FeB-type YNi [Pnma] | r²SCAN+rVV10 | ΔHf -0.36 eV per atom
CsCl-type AlRu | revPBE | mean atomic volume 13.7 Å^3/atom [experimental value: volume 13.39 Å³/atom (diffraction)]
Heusler InMnNi₂ | PBEsol | ΔHf -0.05 eV per atom [experimental value: formation enthalpy -98 kJ/mol, or -0.254 eV per atom (give or take 0.021, by direct reaction calorimetry)]
Si-I | r²SCAN+rVV10 | binding energy per atom relative to free atoms 4.82 eV per atom [experimental value: cohesive energy 4.62 eV per atom]
zinc-blende GaP [F4̄3m] | r²SCAN0 | calculated minimum direct band gap 3.82 eV [experimental value: smallest direct gap 2.78 eV (298 K, at zone centre)]
double perovskite Cs2NaFeCl6 [Fm-3m] | HSE06+D3 | ΔHf -1.90 eV per atom
brannerite-type MgO₆V₂ [C2/m] | PET-OMATPES (a learned potential that was trained on r²SCAN), at its own relaxed structure and not DFT's | mean atomic volume 12.9 Å^3/atom [experimental value: volume 11.28 Å³/atom (diffraction)]
MnO₃Si [P2₁/c] | HSE06 | ΔHf -2.56 eV per atom [experimental value: MnO3Si (P-1): formation enthalpy -1320.9 kJ/mol (298 K)]
CrF₂ [P2₁/c] | r²SCAN+D3 (remark: D3 may have made this false) | mean atomic volume 12.8 Å^3/atom [experimental value: volume 12.96 Å³/atom (diffraction)]
D022 Al₃Ti | OFR2 | mean atomic volume 15.5 Å^3/atom
Al₁₄Ca₁₂O₃₃ [I4̄] | PBE+D3 (remark: the highest of several in any direction) | ωLO(q → 0) 910 cm⁻¹
phenacite-type Li₂MoO₄ | vdW-DF-cx | speed of sound for longitudinal waves 4.57 km/s | vT 2.27 km/s | T_Debye 311 K